Calculated properties

Within optB88-vdW, C [Fd-3m] is found to have a volume of 6 Å³ per atom. In the lab, it shows a volume of 5.67 Å³/atom (283 K, diffraction).
tetragonal CdP2 was studied in GGA-PBE, where its calculated band gap equals 1.4 eV. Experiment gives CdP2 (P43212) a band gap of 2.02 eV (single crystal, 293 K).